ScIn3Te6 [R3]; GGA-PBEsol; B_0: 49 GPa
tetragonal As4Hg2PbSn [I-42m, tetragonal], on the lattice of Hg2SnGeAs4; HSE12s; mean density of states in a window of roughly ±0.2 eV centred on E_F: 0.045 states/eV per atom
rhombohedral Au3Nb [R-3m, rhombohedral]; HSEsol (remark: doubtful: it relaxed to a cell whose proportions differ from the given one's by over 8%); average volume per atom: 17 Å³ per atom
Cd2Mg2STe3 [P3m1]; AM05; hole effective mass (harmonic mean over directions): 0.305 m₀
trigonal AlF4Ga3O4 [P3m1, trigonal]; DD-RSH-CAM; calculated lowest direct bandgap: 7.316 eV
hexagonal Ga2Sb [P63/mmc, hexagonal]; r²SCAN; lowest optical-branch frequency at the BZ center (negative for an imaginary mode): -52.51 cm⁻¹
orthorhombic Al3As3InP [Pmm2, orthorhombic], -2% uniaxial strain along [010]; GFN1-xTB (tight binding); average volume per atom: 23 Å³ per atom
rhombohedral MoO6TaV2 [R3, rhombohedral], at 5 GPa; r²SCAN (remark: doubtful); average volume per atom: 11 Å³ per atom
Cu2ScGaS4 [I-4]; GGA-PBEsol (remark: without LO-TO splitting); highest optical phonon frequency at Γ: 372 cm⁻¹
hexagonal vanadium ditelluride [P-6m2, hexagonal]; rVV10; average volume per atom: 27 Å³ per atom; vs observed: VTe2 (C2/m): volume = 24.47 Å³/atom (diffraction)
tetragonal Mo2PdV3 [P4/mmm, tetragonal]; HSE (remark: doubtful: it includes the strain energy of another functional's geometry); formation energy from the elements: -0.1 eV per atom
monoclinic Cl2INNi3 [Pm, monoclinic]; r²SCAN (remark: doubtful); max. atomic spin moment m_s: 1.278 μB
hexagonal Mg5O6Zn [P-6m2, hexagonal]; PET-OMAD-S (machine-learned potential); average volume per atom: 11 Å³ per atom
InGaB3Sb5 [Cm]; r²SCAN; formation energy from the elements: 0.3 eV per atom
Mg3Sc4Ti [P4/mmm]; GGA-PBEsol; B_0: 55 GPa
GeSi5N8 [F-43m]; HSE; average volume per atom: 8 Å³ per atom